Compound & Space group & System & Theory & Remark & Result & lab value \\
\hline
hafnium zirconium molybdenum oxide Hf2ZrMoO8 & Amm2, No. 38 & neutral vacancy on the O sublattice (site 3 of 6), 24-atom simulation cell & GGA-PBE & - & net μ_spin per cell 4.001 μ_B; largest single-site spin moment (m_max) 1.677 μ_B & - \\
Mo3FeCo2B3 & Amm2 & - & MACE-MPA-0 (machine-learned potential) & - & S-wave velocity of the polycrystalline material 3.739 km s⁻¹; Debye temperature from elastic constants 575.6 K & - \\
ordered Ge0.75Si0.25O2 & Cmmm, No. 65 & substitutional Sb impurity at the Ge site (site 2 of 2), site fraction 1/6 & GGA-PBEsol & - & theoretical widest DOS gap near the Fermi level E_F 1.238 eV; theoretical HOMO-LUMO gap 0.000 eV & - \\
intermetallic CoNi2Cu3 & Pmmm, No. 47 & - & MACE-MPA-0 (machine-learned potential) & without LO-TO splitting & maximum zone-center phonon frequency (no LO-TO splitting) 256 cm-1 & - \\
intermetallic PdZnAl4 & R-3m, No. 166 & neutral Zn-on-Pd antisite defect, 24-atom simulation cell & r²SCAN & - & electronic density of states near the Fermi level (within about 0.4 eV) 0.278 states/eV per atom & - \\
Bi4S5Te & C2/m & - & revTPSS & - & effective mass of electrons 0.19 m_0 & - \\
CoC2N2S2 & C2/m, No. 12 & sheet, 3L & LDA & - & net magnetization 0.14 Bohr magnetons per atom & - \\
NbWSi4 & Cmmm & - & GGA-PBEsol & - & Debye temperature from elastic constants 634.2 K & - \\
PtNiGe2 & Pmn21 & - & GGA-PBE & - & theoretical E_gap 0.00 eV & - \\
gallium bismuth selenide Ga2BiSe4 & P4/nnc, No. 126 & neutral vacancy on the Bi sublattice, 28-atom simulation cell & optB86b-vdW & - & net μ_spin per cell 0.918 μ_B; largest single-site spin moment (m_max) 0.093 μ_B & - \\
ordered Sn0.5Ge0.5S2 & P3m1, No. 156 & - & PET-OMat-S+D3(BJ) (machine-learned potential) & - & ΔH_f -0.43 eV per atom & - \\
InGa2PAs2 (100) surface & I-4m2, No. 119 & d_slab = 8.1 Å & GGA-PBEsol & - & IP 4.90 eV & - \\
titanium vanadium oxide TiVO4 & Pc, No. 7 & - & r2SCAN+D3(BJ)-ATM & doubtful: it includes the strain energy of another functional's geometry & ΔH_f -2.96 eV per atom & - \\
ordered Mg0.75Zn0.25Se & Cmmm, No. 65 & substitutional Sb impurity at the Mg site (site 2 of 2), site fraction 1/12 & GGA-PBEsol & - & a 7.714 Å; unit cell dimension b 10.92 Å; c 3.847 Å; average distance from the dopant site to its 6 nearest neighbors 2.796 Å; volume change per atom 2.398 % & - \\
LiBiSeTe & Pmn21 & - & GGA-PBEsol & - & hole effective mass (harmonic mean over directions) 0.585 m_0; G_VRH 14.81 GPa; VRH Young's modulus 38.11 GPa; Poisson's ratio (Voigt–Reuss–Hill average) 0.287; v_L (polycrystal) 2.751 km s⁻¹ & - \\
breithauptite (NiSb) & P63/mmc & - & r²SCAN & - & electronic density of states near the Fermi level (within about 0.4 eV) 0.485 states/eV per atom & - \\
indium gallium aluminum antimonide InGaAlSb3 & Imm2, No. 44 & (100)-oriented surface, d_slab = 6.6 Å & PET-MAD-S 1.6+D3(BJ) (machine-learned potential) & - & surface formation energy 0.69 J/m² & - \\
orthorhombic platinum silicide & - & - & r2SCAN+rVV10 & doubtful: it includes the strain energy of another functional's geometry & ΔH_f -0.69 eV per atom & formation enthalpy = -120 kJ/mol (298.15 K) \\
chloromagnesite (magnesium chloride) & - & sheet, 4L & HSE06@PBE & - & theoretical E_gap 7.07 eV & bulk MgCl2 (R-3m): band gap = 7.5 eV (estimated from Cl K X-ray emission and absorption spectra) \\
SnGeSi & P-3m1, No. 164 & - & r²SCAN & - & electronic density of states near the Fermi level (within about 0.4 eV) 0.055 states/eV per atom & - \\
HfSSe & P21/m, No. 11 & - & rev-vdW-DF2 & doubtful: it includes the strain energy of another functional's geometry & ΔH_f -1.59 eV per atom & - \\
rhombohedral perovskite cesium germanium chloride (11-20) surface & - & d_slab = 3.9 Å & HSE06@PBE & - & IP 6.31 eV & - \\
In3NPAs & P3m1, No. 156 & substitutional Sn impurity at the In site (next to 1 As and 3 P), 16.7% Sn substitution & GGA-PBE & - & theoretical HOMO-LUMO gap 0.000 eV & - \\
fcc silver & - & neutral N interstitial, 27-atom cell, μ_i = μ_i(pure element) & r2SCAN+D4 & doubtful: it includes the strain energy of another functional's geometry & energy of formation 2.86 eV & - \\
GaBNAs & P-6m2, No. 187 & - & HSE06@PBE & - & theoretical E_gap 1.03 eV & - \\
r-boron nitride & R3m, No. 160 & sheet, 4L & rVV10 & - & hole effective mass (harmonic mean over directions) 1.042 m_0 & - \\
titanium dioxide (TiO2) & Pnma, No. 62 & (010)-oriented surface, d_slab = 3.7 Å & HSE & - & theoretical E_gap 5.19 eV & bulk TiO2 (I41/amd): band gap = 3.4 eV \\
α-LiAlO2 & R-3m & (11-20) surface, 8.4 Å film & PBE0@PBE & - & theoretical E_g (direct) 5.941 eV & - \\
gallium scandium oxide GaScO3 & C2/m, No. 12 & (001)-oriented surface, d_slab = 11.7 Å & r²SCAN & - & IP 6.87 eV & - \\
Hf5C3N2 & C2/m, No. 12 & substitutional S impurity at the C site (site 1 of 2), site fraction 1/9 & GGA-PBEsol & - & electronic density of states near the Fermi level (within about 0.4 eV) 0.226 states/eV per atom & - \\
1T-vanadium ditelluride & P-3m1, No. 164 & sheet, layer count 1 & PBE+D3(BJ) & - & net magnetization 0.23 Bohr magnetons per atom & - \\
PdSeS & P21/c & - & GGA-PBEsol & - & a 5.676 Å & - \\